{"formula": "spinel zinc orthostannate", "sg": "Fd-3m, no. 227", "xc": "SevenNet-l3i5 (machine-learned potential)", "volume per atom [Å³/atom]": 12.1}
{"formula": "CdMgO3Zn", "sg": "P3m1, no. 156", "xc": "PET-OMAD-S (machine-learned potential)", "volume per atom [Å³/atom]": 13.2}
{"formula": "I6NaPtRb", "sg": "F-43m, no. 216", "xc": "PET-OMat-S (machine-learned potential)", "volume per atom [Å³/atom]": 40.9}
{"formula": "ordered HgS0.5Se0.25Te0.25", "sg": "Pmmm, no. 47", "xc": "PBEsol", "volume per atom [Å³/atom]": 22.9}
{"formula": "ordered Sn0.5Ge0.5O2", "sg": "Pmn2_1, no. 31", "case": "biaxially strained by -1% in the (010) plane", "xc": "PBE", "volume per atom [Å³/atom]": 11.1}
{"formula": "BiSbSe2Te", "sg": "R3m, no. 160", "case": "-1% [1-100] uniaxial strain", "xc": "PBE+D3(BJ)", "volume per atom [Å³/atom]": 28.7}
{"formula": "ilmenite-type manganese metastannate", "sg": "R-3, no. 148", "case": "biaxially strained by -2.25% in the (0001) plane", "xc": "r2SCAN", "volume per atom [Å³/atom]": 11.8, "lab value": "unstrained MnSnO3 (R-3): volume = 12.02 Å³/atom (diffraction)"}
{"formula": "wurtzite copper(I) iodide", "case": "+1.6% [0001] uniaxial strain", "xc": "LDA", "volume per atom [Å³/atom]": 26.4, "lab value": "unstrained CuI (P63mc): volume = 28.51 Å³/atom (diffraction)"}
{"formula": "Mg2Cd6S3Se5", "sg": "Cm", "case": "-2% biaxial strain in the (001) plane", "xc": "PBE", "volume per atom [Å³/atom]": 27.1}
{"formula": "AsCsMn", "sg": "P4/nmm, no. 129", "xc": "PBEsol", "volume per atom [Å³/atom]": 34.8}
{"formula": "Ce2O6Zr", "sg": "P-3m1, no. 164", "case": "biaxially strained by -0.8% in the (0001) plane", "xc": "CHGNet 0.3.0+D3(BJ) (machine-learned potential)", "volume per atom [Å³/atom]": 12.6}
{"formula": "Sn4S5Se2Te", "sg": "Cm", "xc": "PBE", "volume per atom [Å³/atom]": 27.2}
{"formula": "ordered Cd0.5Zn0.5Se0.5S0.5", "sg": "Pmm2, no. 25", "case": "biaxially strained by -2% in the (001) plane", "xc": "Stillinger-Weber (force field)", "volume per atom [Å³/atom]": 23.2}
{"formula": "GeSn3C6", "sg": "Cm", "xc": "PBE", "volume per atom [Å³/atom]": 16.8}
{"formula": "BiKMg", "sg": "P4/nmm, no. 129", "xc": "revTPSS", "volume per atom [Å³/atom]": 34.1}
{"formula": "Si2CN4", "sg": "Aea2", "case": "+3.6% biaxial strain in the (001) plane", "xc": "GFN1-xTB (tight binding)", "volume per atom [Å³/atom]": 15.0}